Calculated properties

W3Mo in Fm-3m by r2SCAN meta-GGA => bulk modulus 309 GPa
Zr8Ta in I4/mmm by r2SCAN meta-GGA => states at the Fermi level per eV per atom of its element (Zr 4d) 1.23, states at the Fermi level per eV per atom of its element (Ta 5d) 1.18
Li2BiMnS4 in P2/m by r2SCAN meta-GGA => nearest neighbours (Mn–S) 2.46 Å, nearest neighbours (Li–S) 2.59 Å, nearest neighbours (Bi–S) 2.75 Å
Ca8SnBi5 in I-4 by r2SCAN+rVV10 => states at the Fermi level per eV per atom of its element (Ca 3d) 0.059, states at the Fermi level per eV per atom of its element (Sn 5s) 0.002, states at the Fermi level per eV per atom of its element (Sn 5p) 0.47, states at the Fermi level per eV per atom of its element (Bi 6s) 0.002, states at the Fermi level per eV per atom of its element (Bi 6p) 0.14
Rb3Bi2InS6 in C2/m by r2SCAN+rVV10 => distance to the next valence band 0.13 eV
Cs2LiCrH6 in P-3m1 by r2SCAN meta-GGA => magnetic moment 0.00 μB/atom
ScPt2Au in I4/mmm by r2SCAN meta-GGA => plasma frequency 4.86 eV, rms Fermi velocity 6.66 ×10⁵ m/s, resistivity times mean free path 14.5 ×10⁻¹⁶ Ω m², lowest plasma frequency 4.43 eV, highest plasma frequency 5.62 eV, resistivity times mean free path along best axis 11.3 ×10⁻¹⁶ Ω m²
CrW2TeO12 in P1 by r2SCAN meta-GGA => energy above hull 55 meV/atom, cohesive energy 5.24 eV/atom, density 6.34 g/cm³, formation energy with spin-orbit coupling -1.742 eV/atom
NaLuMo2O8 in I-4 by r2SCAN shifted to the HSE06 gap => refractive index at 589 nm (across c) 2.22, refractive index at 589 nm (along c) 2.13
Ti4V4Mo3 in C2/m by r2SCAN meta-GGA => log moment slope with log volume 6.96, hydrostatic bulk modulus 148 GPa
CuV2S4 in Fd-3m by r2SCAN meta-GGA => plasma frequency 1.15 eV, rms Fermi velocity 1.33 ×10⁵ m/s, resistivity times mean free path 53.3 ×10⁻¹⁶ Ω m², spin polarisation of current 99 %
Ti6IrP2 in P-62m by r2SCAN meta-GGA (remark: metallic, and in good metals electrons carry most of the heat) => bulk over shear modulus 1.96, longitudinal sound speed 6.36 km/s, transverse sound speed 3.51 km/s, mean sound speed 3.91 km/s, Debye temperature 468 K, minimum lattice thermal conductivity 1.2 W/(m K)
PaIrAl5 in P4/mmm by r2SCAN meta-GGA => mean Bader basin volume (Pa) 23.1 Å³, mean Bader basin volume (Ir) 40.8 Å³, mean Bader basin volume (Al) 12.8 Å³
spinel manganese dioxide by r2SCAN+U => formation energy -1.77 eV/atom [lab value: MnO2 (P42/mnm): formation enthalpy -520 kJ/mol, or -1.8 eV/atom (298 K, Kubaschewski thermochemical tables)]
Ca5TiN4F2 in Amm2 by r2SCAN meta-GGA => electron effective mass 0.72 m_e
La2FeIr3As4 in P-4m2 by r2SCAN meta-GGA => magnetic moment 0.00 μB/atom
Sr2Co2O5 in Pm by r2SCAN+U => spin polarisation at Fermi level 75 %
Ca3Cu11 in Immm by r2SCAN meta-GGA => permittivity at 633 nm (ε1) -9.8, permittivity at 633 nm (ε2) 9.5
americium oxychloride (AmOCl) in P4/nmm by r2SCAN meta-GGA => permittivity at 633 nm (ε1) 4.2, permittivity at 633 nm (ε2) 0.15
Rb2NaNpO4 in P2/m by r2SCAN meta-GGA => energy above hull 0.0 meV/atom, cohesive energy 4.73 eV/atom, density 5.99 g/cm³, formation energy with spin-orbit coupling -2.458 eV/atom
HoReB4 in Pbam by r2SCAN meta-GGA => nearest neighbours (B–B) 1.74 Å, nearest neighbours (Re–B) 2.31 Å, nearest neighbours (Ho–B) 2.65 Å
Ca3Mg2Al4 in C2/m by r2SCAN meta-GGA => elastic constant (C11) 72.0 GPa, elastic constant (C12) 27.5 GPa, elastic constant (C13) 19.8 GPa, elastic constant (C22) 103 GPa, elastic constant (C23) 19.4 GPa, elastic constant (C33) 90.9 GPa
KAgZrS3 in P21/m by r2SCAN meta-GGA => distance to the next valence band 0.36 eV
RbRhUSe3 in Cmcm by r2SCAN+rVV10 => band centre from the Fermi level (filled shells, U 5f) -0.97 eV, electrons per atom (filled shells, Se 4p) 4.4, band centre from the Fermi level (filled shells, Se 4p) -3.25 eV